Task: estimate the r2SCAN+rVV10 result for vanadium disulfide in P6$_3$mc, No. 186 (remark: not the ground state; doubtful).
Answer: cell volume per atom 17.3 Å3/atom

Q: What does PBEsol give for Zn3CdSSe2Te in P1?
A: The cell volume per atom is 24.1 Å3/atom.

Task: estimate the HISS result for MoCo in Pmma, No. 51.
Answer: cell volume per atom 12.3 Å3/atom

Task: estimate the HSE06 result for Sr$_2$CrTaO$_6$ in I4/m, No. 87 (remark: not the ground state).
Answer: cell volume per atom 12.2 Å3/atom

Task: estimate the MACE-MPA-0 (machine-learned potential) result for NbPtCu4 in F-43m (+0.8% biaxial strain in the (110) plane).
Answer: cell volume per atom 13.2 Å3/atom

Task: estimate the HSE06 result for Sr2ZnSe2F2 in P-4m2.
Answer: cell volume per atom 21.0 Å3/atom

Q: What does PET-OMAD-S (machine-learned potential) give for CdAl$_4$N$_4$Te in R3m, No. 160?
A: The cell volume per atom is 13.9 Å3/atom.

Task: estimate the EAM (force field) result for Mg$_4$CuAg$_3$Al$_4$ in P2/m, No. 10.
Answer: cell volume per atom 18.3 Å3/atom

Task: estimate the HSE06 result for C11b Cr$_2$Al (biaxially strained by +1.6% in the (110) plane).
Answer: cell volume per atom 12.5 Å3/atom

Q: What does PBEsol give for InNbO4 in P2/c?
A: The cell volume per atom is 12.1 Å3/atom.
When it is measured, the volume is 11.96 Å³/atom (diffraction).

Q: What does r2SCAN give for ScAgGa in P-6m2, No. 187?
A: The cell volume per atom is 18.4 Å3/atom.

Task: estimate the SevenNet-l3i5+D3(BJ) (machine-learned potential) result for fergusonite LuNbO4 in C2/c.
Answer: cell volume per atom 11.9 Å3/atom

Task: estimate the PBEsol result for Mg$_2$In$_2$O$_5$ in R3m, No. 160.
Answer: cell volume per atom 13.0 Å3/atom

Task: estimate the optPBE-vdW result for Sc$_2$GaP in Cmcm, No. 63 (biaxially strained by +1% in the (001) plane).
Answer: cell volume per atom 19.9 Å3/atom

Task: estimate the r2SCAN-L result for Ba$_2$LuFeO$_6$ in Fm-3m, No. 225 (remark: not the ground state).
Answer: cell volume per atom 13.5 Å3/atom

Task: estimate the PBEsol result for Ge$_5$C$_3$ in Cm, No. 8 (biaxially strained by +2% in the (001) plane).
Answer: cell volume per atom 14.6 Å3/atom